Calculated properties

* magnesium cadmium iron oxide Mg₂CdFeO₄ (P4/mmm, No. 123), at 5 GPa: PBE calculated band gap 0.00 eV
* GaScO3 (C2/m): PBEsol calculated band gap 3.33 eV
* sodium mercury iodide Na₂HgI₄ (I-4, No. 82), +2% biaxial strain in the (001) plane: HSE06@PBE calculated band gap 3.19 eV
* ordered Mg₀.₅Hg₀.₅S (R3m, No. 160), -2.4% biaxial strain in the (0001) plane: HSE06@PBE calculated band gap 1.76 eV
* Sr2ZrPbO6 (Amm2): PBE calculated band gap 0.99 eV
* ordered In₀.₇₅Al₀.₂₅N (Pm, No. 6), +1.5% biaxial strain in the (100) plane, other dimensions held: r2SCAN calculated band gap 0.68 eV
* scandium indium oxide ScInO₃ (R3c, No. 161), -1% biaxial strain in the (10-10) plane: r2SCAN calculated band gap 3.56 eV
* lead ruthenium oxide PbRu₃O₈ (C2/m, No. 12), -1% uniaxial strain along [001]: PBE calculated band gap 0.00 eV
* YIn2AlO6 (R3), +1.6% uniaxial strain along [0001], other dimensions held: HSE06@PBE calculated band gap 3.81 eV
* K₂TaSbO₆ (P4/mmm, No. 123): HSE06@PBE calculated band gap 1.87 eV
* Ge₂N₂O (Cmc2₁, No. 36): HSE03 calculated band gap 3.70 eV
* Li2AsBiO6 (R3): AM05 calculated band gap 1.33 eV
* potassium lanthanum titanium oxide KLaTi₂O₆ (Pmm2, No. 25), on the lattice of KLaHf2O6: HSE06 calculated band gap 3.71 eV
* CdMnSeTe (Cm, No. 8), +1.5% uniaxial strain along [100], other dimensions held: r2SCAN calculated band gap 0.96 eV
* sodium arsenide (Fm-3m, No. 225), -1.5% uniaxial strain along [110]: HSE06@PBE calculated band gap 0.86 eV
* ordered Ga₁.₅Al₀.₅O₃ (R3, No. 146), +2% biaxial strain in the (0001) plane: GW (G0W0 from PBE) calculated band gap 4.42 eV; vs observed: Ga1.5Al0.5O3 (alloy, monoclinic beta, C2/m): band gap 5.15 eV (film, XPS energy loss onset)
* ordered W₀.₅Mo₀.₅S₂ (P-6m2, No. 187), at 1.5 GPa: LDA calculated band gap 0.65 eV; vs observed: W0.5Mo0.5S2 (alloy, P63/mmc) at ambient pressure: band gap 1.4 eV (photoluminescence at ambient conditions)
* MoSSe (P-6m2), +1% biaxial strain in the (0001) plane: HSE06@PBE calculated band gap 1.01 eV; vs observed: MoSSe (P3m1): band gap 1.96 eV (film, 1 layer, 13 K, scanning tunnelling spectroscopy)
* manganese (I4/mmm, No. 139): AM05 calculated band gap 0.00 eV; vs observed: Mn (phase not stated): band gap 0 eV (a metal, no gap)
* indium scandium oxide In₃ScO₆ (R3, No. 146): PBE calculated band gap 1.99 eV
* tungsten trioxide (Cmcm, No. 63), +0.8% biaxial strain in the (010) plane: vdW-DF-cx calculated band gap 1.02 eV; vs observed: unstrained WO3 (phase not stated): band gap 2.6 eV (direct)
* TaNbS3Se (P3m1), +1.6% biaxial strain in the (0001) plane: PBE+D3(BJ) calculated band gap 0.00 eV
* ordered HgSe₀.₇₅Te₀.₂₅ (Cm, No. 8): LAK calculated band gap 0.00 eV
* ordered Ge₀.₄₃₇₅Si₀.₅₆₂₅ (Pm, No. 6), +2.4% biaxial strain in the (010) plane: GLLB-SC calculated band gap 0.65 eV
* yttrium manganese oxide Y₂Mn₂O₇ (Fd-3m, No. 227), spins ferromagnetic: r2SCAN calculated band gap 1.73 eV
* yttrium lutetium aluminum oxide YLuAl₂O₆ (P-3m1, No. 164), +1.6% biaxial strain in the (0001) plane, other dimensions held: HSE06@PBE calculated band gap 5.10 eV
* tantalum niobium nitride Ta₄Nb₂N₃ (Cm, No. 8), +2% biaxial strain in the (001) plane, other dimensions held: PBEsol calculated band gap 0.00 eV
* cubic antiperovskite MgCNi₃, +1.6% uniaxial strain along [001]: LAK calculated band gap 0.00 eV; vs observed: unstrained MgCNi3 (perovskite, Pm-3m): band gap 0 eV (a metal, no gap)
* ordered In₀.₅Ga₀.₅AlO₃ (R3, No. 146): PBE0@PBE calculated band gap 5.33 eV
* ScGaAl2O6 (Cm), on the lattice of GdGaAl2O6: HSE06+D3(BJ) calculated band gap 4.82 eV
* Ru-Cu-Ti compound RuCuTi₂ (P4/mmm, No. 123): PBE calculated band gap 0.00 eV
* ruthenium germanide RuGe (Pm-3m, No. 221): PBE+SOC calculated band gap 0.00 eV; vs observed: RuGe (B20 cubic, P213): band gap 0.15 eV (ceramic, electrical resistivity)